Ge3Si (R3m) by DFT (PBEsol) (remark: without LO-TO splitting) → top zone-centre optical mode 391 cm⁻¹
W2TaAl (P42/mmc) by EAM (force field) (remark: without LO-TO splitting) → top zone-centre optical mode 283 cm⁻¹
ZnPb₂HgTe₄ (C2/m, monoclinic), on the lattice of HgSn2ZnTe4 by PET-OMat-S (machine-learned potential) (remark: without LO-TO splitting) → top zone-centre optical mode 127 cm⁻¹
ZrS3 (P21/m), +1.5% uniaxial strain along [100] by GFN1-xTB (tight binding) (remark: doubtful: it relaxed to a cell whose proportions differ from the given one's by over 8%; without LO-TO splitting) → top zone-centre optical mode 491 cm⁻¹ [measured: unstrained ZrS3 (P21/m): highest zone-centre phonon 530 cm⁻¹ (Raman)]
V₅Ti (C2/m, monoclinic) by MACE-MPA-0 (machine-learned potential) (remark: without LO-TO splitting) → top zone-centre optical mode 251 cm⁻¹
HP1-silicon disulfide (P2₁/c, monoclinic), +1.6% uniaxial strain along [010] by PET-OMat-S+D3(BJ) (machine-learned potential) (remark: without LO-TO splitting) → top zone-centre optical mode 593 cm⁻¹ [measured: unstrained SiS2 (bulk chain structure of edge-sharing tetrahedra, Ibam): highest zone-centre phonon 630 cm⁻¹ (Raman)]
SrCs₂F₄ (I4/mmm, tetragonal) by HSE06 hybrid DFT (remark: without LO-TO splitting) → top zone-centre optical mode 346 cm⁻¹
V2TaSn (Cmcm), on the lattice of Ti2TaSn by r2SCAN meta-GGA (remark: without LO-TO splitting) → top zone-centre optical mode 247 cm⁻¹
rhombohedral Sb (R-3m), +1% biaxial strain in the (11-20) plane by DFT (PBEsol) (remark: without LO-TO splitting) → top zone-centre optical mode 141 cm⁻¹ [measured: unstrained Sb (R-3m): highest zone-centre phonon 155.8 cm⁻¹ (single crystal, 7 K, femtosecond pump-probe reflectivity)]
PbZrO₃ (lead zirconate) (Imma, orthorhombic) by DFT (PBEsol) (remark: without LO-TO splitting) → top zone-centre optical mode 768 cm⁻¹
Sn6Si3Ge (R3m), +0.5% uniaxial strain along [11-20] by DFT (PBEsol) (remark: without LO-TO splitting) → top zone-centre optical mode 355 cm⁻¹
magnesium aluminate spinel, +0.8% uniaxial strain along [110] by DFT (PBEsol) (remark: without LO-TO splitting) → top zone-centre optical mode 743 cm⁻¹ [measured: unstrained MgAl2O4 (cubic spinel, Fd-3m): highest zone-centre phonon 782 cm⁻¹ (single crystal, Raman spectroscopy)]
FeGa₂S₄ (iron thiogallate) (P-42m, tetragonal), on the lattice of FeGa2Se4 by MACE-MPA-0 (machine-learned potential) (remark: without LO-TO splitting) → top zone-centre optical mode 272 cm⁻¹
hexagonal close-packed nickel, +4.5% shear strain between [1-100] and [11-20] by DFT (PBEsol) (remark: without LO-TO splitting) → top zone-centre optical mode 306 cm⁻¹
L12 TaRh3 (Pm-3m), +6.75% shear strain between [110] and [001] by HSE06 hybrid DFT (remark: without LO-TO splitting) → top zone-centre optical mode 278 cm⁻¹
B2 MgAu, +2.25% biaxial strain in the (001) plane, other dimensions held by EAM (force field) (remark: without LO-TO splitting) → top zone-centre optical mode 235 cm⁻¹